UPb (I41/amd): theory against experiment

Volume. Calculations give 24.7 Å³/atom with LDA, 25.48 Å³/atom with PBEsol, 27.3 Å³/atom with PET-OMat-S (machine-learned potential) and 26.92 Å³/atom with r²SCAN. In the lab it is 27.57 Å³/atom (diffraction).